ScPd6Si2 in #189
functional: r2SCAN+rVV10
cell volume per atom: 15 Å³ per atom

Sr3HfTiO7 in #107, +1.5% biaxial strain in the (110) plane
functional: r²SCAN
cell volume per atom: 14 Å³ per atom

ScHfAu4Si2 in Amm2, -2.4% biaxial strain in the (001) plane
functional: r²SCAN
cell volume per atom: 17 Å³ per atom

LaB4C4 in #187
functional: r²SCAN
cell volume per atom: 13 Å³ per atom

LiInGeS4 in #82
functional: r²SCAN
cell volume per atom: 24 Å³ per atom

pseudowollastonite-type SrSiO3
functional: PET-OMat-S (machine-learned potential)
cell volume per atom: 15 Å³ per atom
measured: volume = 14.92 Å³/atom (293 K, diffraction)

Tl2MnSiTe4 in #121
functional: r2SCAN+rVV10
cell volume per atom: 31 Å³ per atom

W3MoCu2Ru10 in P4/mmm
functional: PET-OMat-S (machine-learned potential)
cell volume per atom: 14 Å³ per atom

Al3B4N5As2 in #44
functional: mBEEF
cell volume per atom: 10 Å³ per atom

AlB2-type PuB2 in P6/mmm
functional: PET-OMat-S (machine-learned potential)
remark: not the ground state
cell volume per atom: 11 Å³ per atom
measured: volume = 11.57 Å³/atom (diffraction)

BaSn2 in P6/mmm
functional: rVV10+SOC
cell volume per atom: 37 Å³ per atom
measured: BaSn2 (P-3m1): volume = 34.65 Å³/atom (293 K, diffraction)

Mg4Ta4FeRu3Ni4 in P-43m
functional: PET-OMat-S (machine-learned potential)
cell volume per atom: 15 Å³ per atom

Rh21PdPt2 in #71
functional: GGA-PBEsol
cell volume per atom: 14 Å³ per atom

In7GaP5Sb3 in R3m, +1.5% biaxial strain in the (0001) plane
functional: GGA-PBEsol
cell volume per atom: 29 Å³ per atom

Hf2Ir2Zn in P4/mbm
functional: r²SCAN
cell volume per atom: 18 Å³ per atom

CsLaSTe in #160
functional: N12
cell volume per atom: 37 Å³ per atom

NiAu6 in #166
functional: GGA-PBEsol
cell volume per atom: 16 Å³ per atom

Pt2AgNiSi4 in #6, +1.5% biaxial strain in the (001) plane
functional: r²SCAN
cell volume per atom: 15 Å³ per atom

PdNi3B2 in #42, +1% uniaxial strain along [100]
functional: MACE-MPA-0 (machine-learned potential)
cell volume per atom: 10 Å³ per atom

HfSiO4 in #65, +2.4% biaxial strain in the (010) plane
functional: MACE-MPA-0 (machine-learned potential)
cell volume per atom: 11 Å³ per atom
measured: unstrained HfSiO4 (I41/amd): volume = 10.73 Å³/atom (diffraction)

Ti3V3MoMn in #148
functional: HSE
cell volume per atom: 14 Å³ per atom

SnV2S6 in #12, no spin
functional: r2SCAN+D3(BJ)
cell volume per atom: 19 Å³ per atom

LaRuMnSi2 in #22
functional: r²SCAN
cell volume per atom: 18 Å³ per atom

Nb2TaVGe2 in #71
functional: GGA-PBEsol
cell volume per atom: 16 Å³ per atom